MgAlNO in Pmc21
functional: DFT (r2SCAN)
volume per atom: 11 Å³/atom

C12H11Cl3CoN6 in P-1, at 0.5 GPa
functional: SevenNet-0+D3(BJ) (machine-learned potential)
volume per atom: 11 Å³/atom
experimental value: C12H11Cl3CoN6 (P-1) at ambient pressure: volume = 11.87 Å³/atom (100 K, diffraction)

V$_{3}$Se in I$\bar{4}$2m, +1.5% uniaxial strain along [001]
functional: hybrid DFT (HSE06)
volume per atom: 13 Å³/atom

BiTaO4 in Cmc21
functional: DFT (r2SCAN)
volume per atom: 14 Å³/atom
experimental value: BiTaO4 (Pnna): volume = 13.72 Å³/atom (diffraction)

Zr$_{4}$GaB in P4/mcc
functional: DFT-PBEsol
volume per atom: 18 Å³/atom

PAt3 in R-3
functional: HSE06+D3(BJ)
volume per atom: 37 Å³/atom

HfTiBr6 in P-31m
functional: r²SCAN+D3(BJ)
volume per atom: 29 Å³/atom

ZrTi$_{5}$AlSb$_{2}$ in Amm2
functional: hybrid DFT (HSE06)
volume per atom: 19 Å³/atom

SrSe$_{4}$ in C2/c
functional: DFT-PBEsol
volume per atom: 25 Å³/atom

Ca$_{2}$HfTiO$_{6}$ in I4/m
functional: hybrid DFT (HSE06)
volume per atom: 12 Å³/atom

Ag$_{3}$BiSe$_{4}$ in P$\bar{4}$3m
functional: hybrid DFT (HSE06)
volume per atom: 29 Å³/atom

Mo in Im$\bar{3}$m
functional: DFT (r2SCAN)
volume per atom: 16 Å³/atom
experimental value: volume = 15.57 Å³/atom (diffraction)

rock-salt YN in Fm-3m, -0.75% uniaxial strain along [001]
functional: MACE-MPA-0 (machine-learned potential)
volume per atom: 15 Å³/atom
experimental value: unstrained YN (Fm-3m): volume = 14.65 Å³/atom (diffraction)

YGe$_{2}$ in P6/mmm
functional: DFT (LDA)
volume per atom: 21 Å³/atom

WRe$_{2}$S$_{2}$Se$_{4}$ in P3m1
functional: rev-vdW-DF2
volume per atom: 20 Å³/atom

87R-SiC, +2.4% biaxial strain in the (11-20) plane
functional: DFT-PBEsol
volume per atom: 11 Å³/atom
experimental value: unstrained SiC (R3m): volume = 10.34 Å³/atom (diffraction)

Cd3Hg2Se4Te in R3m
functional: PET-OMAD-S+D3(BJ) (machine-learned potential)
volume per atom: 29 Å³/atom

Fe$_{14}$AlSn in Cmmm, +1% biaxial strain in the (010) plane
functional: DFT (r2SCAN)
volume per atom: 13 Å³/atom

La$_{4}$MoSbSe$_{2}$ in P2/m
functional: hybrid DFT (HSE06)
volume per atom: 31 Å³/atom

VAg5 in P2/m
functional: DFT (r2SCAN)
volume per atom: 17 Å³/atom

La2RhPt3Ge4 in P-4m2
functional: DFT (r2SCAN)
volume per atom: 19 Å³/atom

Pb$_{2}$CdSnTe$_{4}$ in P4mm, P4mm order with 29% unlike pairs
functional: DFT-PBEsol
volume per atom: 31 Å³/atom

FeIr$_{2}$Rh in I$\bar{4}$m2
functional: DFT (r2SCAN)
remark: doubtful
volume per atom: 14 Å³/atom

Ir$_{7}$Pt in Fmm2, +3% uniaxial strain along [001]
functional: GFN1-xTB (tight binding)
volume per atom: 16 Å³/atom